Calculated properties

compound & symmetry & case & experiment & theory & remark & result \\
\hline
CuSn4 & Ccce & +2% biaxial strain in the (001) plane, other dimensions held & - & LDA & doubtful & density of states within about 0.2 eV of the Fermi level 0.415 states/eV per atom \\
CSi$_3$ & P3m1 & - & - & PBE & - & density of states within about 0.2 eV of the Fermi level 0.213 states/eV per atom; mean Fermi velocity 5.147 10⁵ m/s \\
ScAgC$_2$ & P4/nmm & - & - & PBE & - & density of states within about 0.2 eV of the Fermi level 0.219 states/eV per atom \\
bcc Ta & - & - & - & LDA & - & density of states within about 0.2 eV of the Fermi level 1.319 states/eV per atom; mean Fermi velocity 6.131 10⁵ m/s \\
B2 CoFe & Pm-3m & at 3 GPa & CoFe (Pm-3m) at ambient pressure: ordered moment 2.9 μB (for Fe) & rSCAN & - & density of states within about 0.2 eV of the Fermi level 0.389 states/eV per atom; mean Fermi velocity 5.416 10⁵ m/s; spin polarisation near the Fermi level -30.08 %; largest spin moment on one atom 3.025 μB \\
Fe$_4$C & Pm$\bar{3}$m & lattice fixed to that of Fe$_4$N & - & r2SCAN & - & density of states within about 0.2 eV of the Fermi level 0.677 states/eV per atom; spin polarisation near the Fermi level -64.48 %; largest spin moment on one atom 3.148 μB \\
A15 Zr$_3$Sn & - & - & - & r2SCAN & - & density of states within about 0.2 eV of the Fermi level 1.353 states/eV per atom \\
Ru$_3$Al$_2$ & P$\bar{6}$m2 & - & - & r2SCAN+rVV10 & doubtful: the average over energy may be far from the value at the Fermi level itself, and can even change the other way & density of states within about 0.2 eV of the Fermi level 1.173 states/eV per atom \\
V2SeS & Imm2 & - & - & r2SCAN & - & density of states within about 0.2 eV of the Fermi level 0.815 states/eV per atom; mean Fermi velocity 3.116 10⁵ m/s \\
HfZr2Nb2N5 & I4mm & at 20 GPa & - & BLYP & - & density of states within about 0.2 eV of the Fermi level 0.353 states/eV per atom \\
PtBi$_2$ & I4/mmm & under biaxial strain of +1% in the (001) plane & - & optB88-vdW & - & density of states within about 0.2 eV of the Fermi level 0.483 states/eV per atom; energy relative to the unstrained cell 1.489 meV/atom; mean in-plane stress, positive in tension 0.822 GPa \\
TiSSe & P$\bar{3}$m1 & - & - & LDA & - & density of states within about 0.2 eV of the Fermi level 0.289 states/eV per atom \\
Mg$_2$CdZnSe$_4$ & P4/mmm & - & - & r2SCAN & doubtful & density of states within about 0.2 eV of the Fermi level 0.062 states/eV per atom \\
TiWRu2 & P4/mmm & - & - & PBE & - & density of states within about 0.2 eV of the Fermi level 0.740 states/eV per atom; mean Fermi velocity 4.359 10⁵ m/s \\
Au$_2$In & P6$_3$/mmc & - & - & LDA & - & density of states within about 0.2 eV of the Fermi level 0.258 states/eV per atom \\
Ba & Im-3m & - & shear modulus 4.9 GPa (bcc), Young's modulus 12.4 GPa (BCC, 298 K), C11 12.6 GPa (single crystal), C12 8 GPa (single crystal) & r2SCAN & - & density of states within about 0.2 eV of the Fermi level 1.235 states/eV per atom; mean Fermi velocity 3.969 10⁵ m/s; shear modulus (Hill average) 6.14 GPa; Young's modulus (Hill average) 14.83 GPa; elastic constant C11 12.80 GPa; elastic constant C12 6.23 GPa \\
FeCoNi & Imm2 & under biaxial strain of +1% in the (001) plane & - & LDA & - & density of states within about 0.2 eV of the Fermi level 1.229 states/eV per atom; mean Fermi velocity 2.341 10⁵ m/s; spin polarisation near the Fermi level -70.66 %; largest spin moment on one atom 2.526 μB \\
PbV2SnO6 & Fm-3m & - & - & PBEsol & - & density of states within about 0.2 eV of the Fermi level 0.345 states/eV per atom; spin polarisation near the Fermi level 10.15 %; largest spin moment on one atom 0.296 μB \\
NbSTe & - & nanosheet & - & PBE & - & density of states within about 0.2 eV of the Fermi level 1.128 states/eV per atom \\
ordered Hf$_{0.5}$Ti$_{0.5}$Si$_2$ & Amm2 & +1.5% strain along [100], no Poisson relaxation & - & revPBE & - & density of states within about 0.2 eV of the Fermi level 0.249 states/eV per atom; energy relative to the unstrained cell 2.846 meV/atom; uniaxial stress, positive in tension 3.981 GPa \\
In1 S2 Se2 V1 & Cm & +0.75% uniaxial strain along [001] & - & PBE+D3(BJ) & - & density of states within about 0.2 eV of the Fermi level 0.264 states/eV per atom; spin polarisation near the Fermi level 81.69 %; largest spin moment on one atom 1.724 μB; energy relative to the unstrained cell 0.212 meV/atom; uniaxial stress, positive in tension 0.543 GPa \\
Ge2SbGaTe5 & P3m1 & - & - & LDA & - & density of states within about 0.2 eV of the Fermi level 0.288 states/eV per atom \\
BaMnSb2 & I4/mmm & +5.4% shear strain between [110] and [001] & BaMnSb2 (I4/mmm): ordered moment 3.95 μB (for Mn, at 4 K, by neutron diffraction, on a single crystal) & vdW-DF-cx & not the ground state & density of states within about 0.2 eV of the Fermi level 0.782 states/eV per atom; spin polarisation near the Fermi level -15.09 %; largest spin moment on one atom 3.868 μB \\
CaF2-type NiSi$_2$ & - & - & - & PBE & - & density of states within about 0.2 eV of the Fermi level 0.304 states/eV per atom; mean Fermi velocity 6.816 10⁵ m/s \\
NaCl-type SnAs & - & under +3.6% shear between [110] and [001] & - & r2SCAN & - & density of states within about 0.2 eV of the Fermi level 0.317 states/eV per atom; mean Fermi velocity 14.70 10⁵ m/s \\
MnCoNi & P3m1 & - & - & r2SCAN & - & density of states within about 0.2 eV of the Fermi level 1.073 states/eV per atom; mean Fermi velocity 2.302 10⁵ m/s; spin polarisation near the Fermi level -50.03 %; largest spin moment on one atom 2.893 μB \\
Fe$_2$PtCo & Pmmm & - & - & r2SCAN & - & density of states within about 0.2 eV of the Fermi level 0.835 states/eV per atom; mean Fermi velocity 3.535 10⁵ m/s; spin polarisation near the Fermi level -67.52 %; largest spin moment on one atom 3.003 μB \\
TaOsMgZn & P4mm & external pressure of 8 GPa & - & WC & - & density of states within about 0.2 eV of the Fermi level 0.483 states/eV per atom; mean Fermi velocity 4.342 10⁵ m/s \\
NbCoSi & P$\bar{6}$2m & - & - & LDA & - & density of states within about 0.2 eV of the Fermi level 0.857 states/eV per atom \\
IrInBi & F$\bar{4}$3m & - & - & LDA & - & density of states within about 0.2 eV of the Fermi level 0.445 states/eV per atom; mean Fermi velocity 6.976 10⁵ m/s \\
TiTaRu$_2$ & P4/mmm & under biaxial strain of +2% in the (110) plane & - & PBEsol & - & density of states within about 0.2 eV of the Fermi level 0.794 states/eV per atom; mean Fermi velocity 3.590 10⁵ m/s; energy relative to the unstrained cell 11.27 meV/atom; mean in-plane stress, positive in tension 6.475 GPa \\
InPbS & R-3m & at 1 GPa & - & r2SCAN & - & density of states within about 0.2 eV of the Fermi level 0.534 states/eV per atom \\